Computed values

compound  space group  system  functional  remark  calculated smallest direct gap [eV]  measured
Li2O  Fm-3m  -  DFT-LDA  -  5.438  -
ordered Zr$_{0.5}$Ti$_{0.5}$O$_2$  Pmn2$_1$  -  HSE06+D3(BJ)  -  5.065  Zr0.5Ti0.5O2 (alloy, Pbcn): band gap 3.65 eV (diffuse reflectance at room temperature)
rhombohedral Sb$_2$Se$_3$  R-3m  freestanding sheet, 3-layer  HSE06+D3(BJ)  -  0.382  bulk Sb2Se3 (orthorhombic, Pnma): smallest direct gap 1.17 eV (298 K)
rutile TiO$_2$  -  (1 0 0) slab, slab thickness = 4.6 Å  DFT (PBE)  -  3.291  bulk TiO2 (rutile, P42/mnm): smallest direct gap 3.2 eV
beryllium zinc oxide BeZnO$_2$  P3m1  (11-20) slab, slab thickness = 7.4 Å  HSE06@PBE  -  4.242  -
ordered PbS$_{0.75}$Se$_{0.25}$  R-3m  (10-10) slab, slab thickness = 6.1 Å  DFT (PBE)  -  0.476  -
YTaO4  I-4m2  (100) surface, 8.0 Å film  HSE06@PBE  -  5.825  bulk YTaO4 (C2/c): band gap 5.0 eV (transmittance)
vanadium oxide V$_2$O$_5$  -  slab model of the (010) surface, thickness of about 12 Å, with substitution of the outermost O by S  DFT (PBE)  -  1.271  -
indium aluminum arsenide In$_2$AlAs$_3$  I-4m2  (1 0 0) slab, slab thickness = 8.5 Å  DFT (PBE)  -  1.002  -
ordered Sn$_{0.5}$Ge$_{0.5}$S$_2$  I4$_1$/a  freestanding sheet, 1 layer thick  HSE06@PBE  -  2.648  -
indium gallium telluride InGaTe$_5$  I-4  -  HSE06@PBE  -  1.282  -
GaAlAsSb  R3m  (11-20) surface, 4.2 Å film  AM05  -  1.733  -
Zn$_2$SiO$_4$  Pbam  -  r2SCAN+D3(BJ)  -  3.155  Zn2SiO4 (willemite, R-3): band gap 5.4 eV
hexagonal diamond Si  P63/mmc  (10-10) surface, 13.3 Å film, hydrogen-capped  PBE0@PBE  doubtful: differences from other cells or methods may come from unequal k-meshes, smearings or other settings  2.031  bulk Si (Fd-3m): smallest direct gap 3.4 eV (298 K, at Γ)
Cd2ZnS3  C2  -  revPBE  -  1.455  -
c-BAs  -  -  HSE06@PBE  -  4.076  smallest direct gap 4.12 eV (298 K, ellipsometry)
ordered Hf$_{0.5}$Zr$_{0.5}$O$_2$  P2$_1$  (0 0 1) slab, slab thickness = 15.6 Å  HSE06@PBE  -  4.450  -
3R-GaSe  -  freestanding sheet, 1 layer thick  DFT-LDA  -  2.021  GaSe (R3m): band gap 3.0 eV (film, doped, 2 layers, 77 K, Scanning tunnelling spectroscopy)
SrGaSiH  P3m1  -  HSE06@PBE  -  1.756  -
AlBNP  P3m1  -  HSE06@PBE  -  2.168  -
rock-salt RbF  Fm-3m  (0 0 1) slab, slab thickness = 11.5 Å  PBE+D3(BJ)  -  4.852  bulk RbF (Fm-3m): band gap 10.3 eV
In$_3$AsSb$_2$  I-4m2  (1 0 0) slab, slab thickness = 9.2 Å  DFT (PBE)  -  0.570  -
ordered InTe$_{0.25}$Se$_{0.25}$S$_{0.5}$  Pm  freestanding sheet, 2-layer  DFT-LDA  -  1.019  -
ordered MgS$_{0.5}$Se$_{0.5}$  R3m  (11-20) slab, slab thickness = 10.1 Å  r2SCAN meta-GGA  -  3.620  -
ordered Sn$_{0.5}$Ge$_{0.5}$O$_2$  Cmmm  -  PBE+D3  -  1.031  -
HgZn2S2Se  Imm2  (100) surface, 3.9 Å film  HSE06@PBE  -  3.035  -
ordered MoS$_{1.5}$Se$_{0.5}$  C2/m  -  r2SCAN meta-GGA  -  1.540  -
ordered In$_{0.6}$Al$_{0.4}$As  Imm2  (1 0 0) slab, slab thickness = 4.2 Å  DFT (PBEsol)  -  1.600  -
yttrium niobium oxide YNbO$_4$  P2$_1$  (1 0 0) slab, slab thickness = 10.4 Å  DFT (PBE)  -  2.951  bulk YNbO4 (C2/c): optical gap 4.1 eV (absorbance spectrum)
2H-GaAs  -  (11-20) slab, slab thickness = 8.0 Å  HSE06@PBE  -  2.178  bulk GaAs (zincblende, F-43m): band gap 1.42 eV (300 K, spectroscopic ellipsometry)
zinc-blende SnC  -  (1 1 0) slab, 9.0 Å thick hydrogen-passivated film  r2SCAN+D3(BJ)  -  1.975  -
α-cristobalite GeO$_2$  P4$_1$2$_1$2  (0 0 1) slab, slab thickness = 7.3 Å  DFT-LDA  -  2.423  bulk GeO2 (rutile, P42/mnm): band gap 4.68 eV (10 K, optical absorption)